{"formula": "LiPd2F6", "sg": "P42nm, #102", "xc": "a study of an altermagnet's splitting in HSE06 (with r2SCAN's k-mesh correction)", "remark": "from a coarse k-mesh", "average altermagnetic spin splitting (HSE06) [eV]": 0.036}
{"formula": "NaMnF4", "sg": "P21/c, #14", "xc": "PBE", "magnetic moment per atom [μB per atom]": 0.67}
{"formula": "Sr2OIF", "sg": "Cmme, #67", "xc": "diffusion Monte Carlo on cohesion (with LDA's fixed nodes)", "DMC cohesive energy [eV atom⁻¹]": 4.77}
{"formula": "RbKAu5", "sg": "R-3m, #166", "xc": "r2SCAN", "magnetic moment per atom [μB per atom]": 0.00}
{"formula": "Ti5BSb3", "sg": "P63/mcm, #193", "xc": "r2SCAN", "ΔE_f [eV atom⁻¹]": -0.67}
{"formula": "UGaAl", "sg": "P6/mmm", "xc": "r2SCAN", "magnetic moment per atom [μB per atom]": 0.00}
{"formula": "Na3NCl6", "sg": "P-1, #2", "xc": "HSE06", "computed E_g (direct) [eV]": 4.27}
{"formula": "EuTaO4", "sg": "I41/a, #88", "xc": "the Hubbard-I limit (on PBEsol, with multiplets scaled to measurement)", "energy to transfer an electron from the filled bands into the 4f shell [eV]": 3.46, "mean lanthanide oxidation state in the Hubbard-I limit": 3}
{"formula": "BeWO4", "sg": "F-43m, #216", "xc": "HSE06", "computed E_g (direct) [eV]": 6.72, "ρ [g/cm³]": 3.60, "energy above the convex hull of competing phases [meV/atom]": -6}
{"formula": "LaTh2O4N", "sg": "Imm2, #44", "xc": "HSE06", "computed bandgap [eV]": 3.13}
{"formula": "K3CoCl5", "sg": "P4/mmm, #123", "xc": "r2SCAN+rVV10", "ΔE_f [eV atom⁻¹]": -1.84}
{"formula": "elpasolite Cs2KAlF6", "sg": "Fm-3m", "xc": "r2SCAN", "mean atomic volume [Å3/atom]": 17.4}